DFT results

* monoclinic zinc diarsenide: PBE0 atomic volume 24 Å³/atom; vs experiment: volume = 23.29 Å³/atom (diffraction)
* NaP2S6Yb in P-1: r2SCAN meta-GGA cohesive energy (Ec) 3.74 eV/atom